DFT results

Formula & Space group & System & experimental value & Functional & Remark & Result \\
\hline
Al2CTe & R3m & (11-20) surface, 5.4 Å film & - & WC & - & IP 4.23 eV \\
NbRu₄Sc₂Si₄Ta & Pm, #6 & - & - & PET-OMat-S (machine-learned potential) & - & average volume per atom 15.5 Å^3/atom \\
orthorhombic B₄Fe & - & (010) facet, 5.3 Å thin film & - & PBEsol & - & workfunction 5.95 eV \\
face-centered cubic Ir & - & (110) facet, 5.5 Å thin film & work function 5.42 eV (single crystal, (110) face, recommended value from a review of measurements) & PBE & - & workfunction 5.02 eV \\
ordered GaP₀.₂₅As₀.₇₅ & I4̄2m, #121 & neutral V_As (site 2 of 2), pure-element reservoirs, 32-atom supercell & - & SevenNet-0 (machine-learned potential) & - & formation energy 2.59 eV \\
Ni2InSb & Pmn21 & - & - & PBEsol & doubtful: it includes the strain energy of another functional's geometry & formation enthalpy -0.18 eV/atom \\
C₅MoTa₃W & Imm2, #44 & - & - & PW91 & - & DOS near EF (about ±0.4 eV) 0.430 states/eV per atom \\
Pd & Fm-3m & (111) surface, 13.4 Å film & - & PBEsol & - & average nearest-neighbour interatomic distance 2.739 Å; vertical distance between the film's topmost and bottommost nuclei 11.21 Å; closest atom–atom distance 2.738 Å \\
RbAuI2Br & P-1 & - & - & HSEsol & doubtful: it includes the strain energy of another functional's geometry & alloy formation enthalpy from the C2/m parent compounds RbAuI₃ and RbAuBr₃ 5.201 meV atom⁻¹ \\
Bi₂LaPb & P4/mmm, #123 & - & - & PBEsol & - & formation enthalpy -0.58 eV/atom \\
nickeline (AsNi) & - & neutral V_As, 32-atom supercell & - & r2SCAN & - & DOS near EF (about ±0.4 eV) 0.562 states/eV per atom \\
In2Ga3As5 & R3m & (11-20) surface, 8.2 Å film & - & PBE & - & IP 4.80 eV \\
ordered GaTe₀.₇₅Se₀.₂₅ & P3m1, #156 & neutral V_Ga (site 2 of 4), pure-element reservoirs, 32-atom supercell & - & LDA & doubtful: it includes the strain energy of another functional's geometry & formation energy 1.89 eV \\
Fe₄Ni₃ & C2/m, #12 & (110) facet, 3.9 Å thin film & - & PBE & - & average nearest-neighbour interatomic distance 2.328 Å; vertical distance between the film's topmost and bottommost nuclei 2.916 Å; closest atom–atom distance 2.295 Å \\
Al₃Ga₂InN₆ & Cm, #8 & neutral V_N (site 2 of 6), 36-atom supercell & - & r2SCAN+D3(BJ) & doubtful: the moment doesn't fit the electron count, so bands are partly filled on this k-mesh & total spin magnetic moment of the cell 0.554 μB; maximum atom-resolved spin moment 0.033 μB \\
chalcopyrite As₂CdGe & - & (110) facet, 8.6 Å thin film & - & BLYP & - & IP 4.74 eV \\